Computed values

Q: What does PBE+D4 give for caesium iodide in P63/mmc, hexagonal (pressurized to 1 GPa)?
A: The bulk modulus is 14 GPa.
In the lab, CsI (Pm-3m) at ambient pressure shows a bulk modulus of 12.6 GPa.

Q: What does PET-OMat-S (machine-learned potential) give for FeGe2 in Fmmm?
A: The volume is 15 Å³/atom.

Q: What does PBE give for Zn3Ge2 in P4/mbm, tetragonal (fixed Hf3Ge2 cell) (remark: doubtful)?
A: The density of states within about 0.2 eV of the Fermi level is 0.456 states/eV per atom.

Task: estimate the non-SCC DFTB (tight binding) result for stishovite (silicon dioxide) (pressurized to 4 GPa).
Answer: enthalpy relative to the P41212 structure 48.72 meV/atom

Q: What does r2SCAN give for CoVF5 in C2/c, monoclinic?
A: The magnetic moment is 0.1 μB/atom.

Task: estimate the RPBE result for Mg3InAlO6 in R3m, rhombohedral.
Answer: electron effective mass 0.35 m_e

Q: What does PBEsol give for a 2D form of SnBiSbTe4 (+1.5% in-plane biaxial strain)?
A: The energy relative to the unstrained cell is 3.166 meV/atom and the mean in-plane stress, positive in tension is 1.412 N/m.

Task: estimate the r2SCAN result for TiPtPd2Ge2 in P2/m, monoclinic (fixed ZrPtPd2Ge2 cell).
Answer: calculated band gap 0.0 eV

Task: estimate the HSE06 result for a 2D form of SnSeTe (remark: doubtful: this k-mesh is coarse for a metal).
Answer: work function 5.2 eV

Q: What does PET-OMat-S (machine-learned potential) give for ordered Ga0.5Al1.5BP3 in P31m, trigonal?
A: The elastic constant C44 is 51.65 GPa, the Poisson's ratio (Hill average) is 0.235, the Vickers hardness (empirical estimate) is 9.362 GPa, the longitudinal speed of sound in a polycrystal is 7.957 km/s, the transverse speed of sound in a polycrystal is 4.682 km/s and the elastic Debye temperature is 594.8 K.

Task: estimate the PBEsol result for w-indium(III) nitride (under uniaxial strain of +1.6% in the [0001] direction).
Answer: energy relative to the unstrained cell 2.030 meV/atom and uniaxial stress, positive in tension 2.914 GPa

Q: What does rigid-ion Morse (force field) give for delafossite ScCuO2 in R-3m, rhombohedral (under +2.25% shear between [11-20] and [1-100])?
A: The energy relative to the unstrained cell is 1.580 meV/atom and the shear stress is 1.768 GPa.

Task: estimate the PBEsol result for ZrO2 in P42/nmc (+2% uniaxial strain along [100]) (remark: without LO-TO splitting).
Answer: highest zone-center phonon 639 cm-1
Measurements on unstrained ZrO2 (tetragonal, P42/nmc) find a highest zone-centre phonon of 648 cm⁻¹ (powder, Raman spectroscopy).

Q: What does PBEsol give for Ge2N2O in Cmc21, orthorhombic?
A: The calculated smallest direct gap is 2.615 eV.

Task: estimate the PBE result for InGaAl4Sb6 in P3m1 (+1.6% biaxial strain in the (0001) plane).
Answer: volume 32 Å³/atom

Task: estimate the PET-MAD-S 1.6 (machine-learned potential) result for ordered Ga0.8Al0.2P0.2Sb0.8 in Cm, monoclinic.
Answer: bulk modulus 53 GPa

Task: estimate the PBEsol result for Fe2Co5Ni3 in P3m1, trigonal.
Answer: formation energy 0.0 eV/atom

Q: What does PBE give for Sr2CrReO6 in Fm-3m (+1.5% biaxial strain in the (111) plane) (remark: doubtful)?
A: The magnetic moment is 0.1 μB/atom.
In the lab, Sr2CrReO6 (Fm-3m) shows a saturation moment per atom of 0.129 μB (film, magnetometry).

Q: What does PBEsol give for CrRe in Pm-3m, cubic (pressurized to 16 GPa)?
A: The density of states within about 0.2 eV of the Fermi level is 1.085 states/eV per atom and the mean Fermi velocity is 4.857 10⁵ m/s.

Q: What does PBE give for MnAgP in P-62m, hexagonal (fixed MnNiP cell)?
A: The magnetic moment is 0.5 μB/atom.

Task: estimate the BLYP result for Al4NP3 in R3m, rhombohedral.
Answer: hole mass (harmonic mean over directions) 0.380 m_e

Task: estimate the PBEsol result for SrPbZr2O6 in I-42m, tetragonal (+3% (001) biaxial strain, out-of-plane dimension fixed) (remark: doubtful).
Answer: electron effective mass 0.49 m_e

Q: What does PBE give for Ba2MnCoO6 in P4/mmm, tetragonal?
A: The density of states within about 0.2 eV of the Fermi level is 0.568 states/eV per atom, the spin polarisation near the Fermi level is 24.09 % and the largest spin moment on one atom is 2.465 μB.

Task: estimate the PBEsol result for GaAl3N4 in P-43m (+1.6% biaxial strain in the (001) plane, other dimensions held) (remark: without LO-TO splitting).
Answer: highest zone-center phonon 679 cm-1